DFT results

At the DFT-HSE06 level, orthorhombic InS (indium monosulfide) [Pnnm] (-4.5% biaxial strain in the (010) plane, other dimensions held) (remark: doubtful: the result may owe much to the strain of another method's geometry) shows a calculated band gap of 1.6 eV. Measurements on unstrained InS (Pnnm) find a band gap of 1.9 eV (single crystal, 300 K, optical measurements). At the TASK level, tetragonal ordered AlAs₀.₅Sb₀.₅ [I4̄2d] shows a calculated band gap of 2.2 eV. According to DFT-HSE06, rhombohedral Sr₄Te₃ [R3̄m] (+2% uniaxial strain along [11-20]) has a calculated band gap of 0.0 eV. According to DFT (LDA), rhombohedral ordered Mg₀.₆Zn₀.₄Se [R3̄m] has a calculated band gap of 0.6 eV.